Ni2ZrAl in Fm-3m, No. 225 by PBE+D3 → spin magnetic moment of Ni 0.00 μB
pyrite-type NiSe2 in Pa-3 by rVV10 → spin magnetic moment of Ni 0.00 μB
NiWO4 in P2/c by PBE0 → spin magnetic moment of Ni 1.72 μB [measured: ordered moment = 2.25 μB (single crystal, for Ni, single-crystal neutron diffraction)]
Heusler Ni2VGa by r²SCAN-L → spin magnetic moment of Ni 0.00 μB, spin magnetic moment of V 0.00 μB